Simulation summary

COTe [R3m], under 2 GPa
functional: PET-OMat-S+D3(BJ) (machine-learned potential)
cell volume per atom: 22 A^3/atom

CrGeO4 [P-421m]
functional: PBEsol
cell volume per atom: 9 A^3/atom

neptunium triiodide [P63/m]
functional: PBEsol
remark: not the ground state
cell volume per atom: 36 A^3/atom

rutile tungsten dioxide, under 4.5 GPa
functional: OFR2
cell volume per atom: 11 A^3/atom
lab value: WO2 (P21/c) at ambient pressure: volume 11.09 Å³/atom (diffraction)

Mg3Y3RhCuZn [P-6]
functional: r²SCAN
cell volume per atom: 22 A^3/atom

Mo2W2PdPt7 [Pmm2]
functional: EAM (force field)
cell volume per atom: 16 A^3/atom

ScCu2Zn [Pm-3m]
functional: PET-OMAD-S (machine-learned potential)
cell volume per atom: 14 A^3/atom

Sc4Ir2Mg [R-3m]
functional: PBEsol
cell volume per atom: 19 A^3/atom

VIr4Si5 [P3m1]
functional: HSE06
cell volume per atom: 15 A^3/atom

C4H20Cl6Ir2O6 [P-1], under 4 GPa
functional: r²SCAN+D3(BJ)
cell volume per atom: 9 A^3/atom

Na2BiFeO4 [P2/m]
functional: PBEsol
cell volume per atom: 13 A^3/atom

W2GaC [R3m]
functional: PET-OMAD-S (machine-learned potential)
cell volume per atom: 13 A^3/atom

Cu4AgAl5 [P4/mmm], uniaxial strain ∥ [110]: +2.4%
functional: HSEsol
cell volume per atom: 14 A^3/atom

Rb2SiSb2 [Ibam]
functional: r²SCAN
cell volume per atom: 40 A^3/atom

Ti3Fe4Sn [P4/mmm]
functional: SCAN
cell volume per atom: 13 A^3/atom

BiSb3Te6 [C2/c]
functional: PET-OMat-S (machine-learned potential)
cell volume per atom: 33 A^3/atom

TiNb6In [Amm2], under 6 GPa
functional: SevenNet-0 (machine-learned potential)
cell volume per atom: 18 A^3/atom

YCuO3 [Pm-3m]
functional: r²SCAN
cell volume per atom: 11 A^3/atom

CaPdCu [Imma]
functional: SevenNet-0 (machine-learned potential)
cell volume per atom: 18 A^3/atom

ordered MgS0.125Se0.875 [P3m1], -3% biaxial strain parallel to (0001)
functional: PET-OMat-S (machine-learned potential)
cell volume per atom: 26 A^3/atom

ordered Ta0.3Nb0.7 [C2/m], +1% biaxial strain parallel to (010)
functional: PBEsol
cell volume per atom: 18 A^3/atom

PbSnSe2 [Amm2], uniaxial strain ∥ [010]: +1%
functional: LDA
cell volume per atom: 26 A^3/atom

Hf2TiTe6 [C2/m], -1% biaxial strain in the (100) plane
functional: rev-vdW-DF2
cell volume per atom: 29 A^3/atom

Co5AlCu [I4mm]
functional: MACE-MPA-0 (machine-learned potential)
cell volume per atom: 11 A^3/atom